Mg2Mn(PO4)2 (P21/c): theory against experiment

Volume
- calculated, r2SCAN+U: 12.68 Å³/atom
- calculated, PBE+U: 13.15 Å³/atom
- experiment: 12.46 Å³/atom (diffraction)